Calculated properties

Ca2Co4B4ON [Cmmm], -2.4% uniaxial strain along [100] | PBEsol | atomic volume: 10.0 Å3/atom
Ga5NAs4 [I-4m2] | AM05 | atomic volume: 20.0 Å3/atom
Ba3HfSn2O9 [P-3m1] | PBEsol | atomic volume: 14.1 Å3/atom
β-C2H2O4, at 3 GPa | rVV10 | atomic volume: 8.4 Å3/atom; vs observed: C2H2O4 (P21/c) at ambient pressure: volume = 9.77 Å³/atom (264 K, diffraction)
Ag2In [R3m] | PET-OMAD-S (machine-learned potential) | atomic volume: 18.6 Å3/atom
K3Au3H4F2 [Cm] | r²SCAN | atomic volume: 21.2 Å3/atom
La3CuSiSe7 [P63] | HISS+SOC | atomic volume: 25.5 Å3/atom
damiaoite (PtIn2), +2.4% biaxial strain in the (111) plane | PBEsol | atomic volume: 22.0 Å3/atom; vs observed: unstrained PtIn2 (Fm-3m): volume = 21.48 Å³/atom (diffraction)
SnO [Pmn21], -2% biaxial strain in the (001) plane | rVV10 | atomic volume: 19.5 Å3/atom; vs observed: unstrained SnO (P4/nmm): volume = 18.13 Å³/atom (296 K, diffraction)
CrNbC2 [Pmm2] | PBEsol | atomic volume: 9.7 Å3/atom
NiSn2 [Fm-3m] | MACE-MPA-0 (machine-learned potential) | atomic volume: 21.0 Å3/atom
LiGaSeS [I212121] | r²SCAN | atomic volume: 21.6 Å3/atom
TiVMo2N2 [Imm2] | PBEsol | atomic volume: 11.3 Å3/atom
4H-GaSe | r2SCAN+D3(BJ) | atomic volume: 24.6 Å3/atom; vs observed: volume = 24.41 Å³/atom (diffraction)
MoNbCu3Al3 [P4mm] | HSE06 | atomic volume: 14.3 Å3/atom
scheelite-type ScVO4 [I41/a], +1.5% biaxial strain in the (001) plane | SevenNet-0+D3(BJ) (machine-learned potential) | atomic volume: 10.8 Å3/atom; vs observed: unstrained ScVO4 (I41/amd): volume = 11.72 Å³/atom (diffraction)
Zn5SSe2Te2 [I4mm] | LDA+SOC | atomic volume: 20.2 Å3/atom
Y2CS [R3m], -2.25% biaxial strain in the (11-20) plane | PET-OMAD-S (machine-learned potential) | atomic volume: 17.9 Å3/atom
Rb2CuAuC4 [Pmmm] | WC | atomic volume: 25.2 Å3/atom
Ca3EuSn8 [P-3m1] | HISS | atomic volume: 30.9 Å3/atom
Sr2ZrTiO6 [Pm] | MACE-MPA-0 (machine-learned potential) | atomic volume: 17.9 Å3/atom
Sn4SiGe3 [R3m] | LDA | atomic volume: 26.9 Å3/atom
CuAlS2 [P63/mmc] | vdW-DF-C09 | atomic volume: 18.5 Å3/atom; vs observed: CuAlS2 (I-42d): volume = 18.57 Å³/atom (diffraction)
SrTaNO2 [I4cm] | PBEsol | atomic volume: 12.9 Å3/atom
CdAlGaSe3Te [P1] | PET-MAD-S 1.6+D3(BJ) (machine-learned potential) | atomic volume: 27.2 Å3/atom
Mo3Cu [Cmmm] | r2SCAN+rVV10 | atomic volume: 14.6 Å3/atom
Zr5Zn [P-62m] | PBEsol | atomic volume: 20.9 Å3/atom
MgY2Ir2 [Immm], at 1.5 GPa | r²SCAN | atomic volume: 20.6 Å3/atom
SrAg2GaGe [Imm2] | HSE06 | atomic volume: 22.2 Å3/atom
RbLiWO4 [I-4] | HSE06 | atomic volume: 19.3 Å3/atom
AuInS2 [R-3m], +1% uniaxial strain along [0001] | PET-MAD-S 1.6+D3(BJ) (machine-learned potential) | atomic volume: 23.4 Å3/atom
Zr3Ga [P63/mmc] | LDA | atomic volume: 19.4 Å3/atom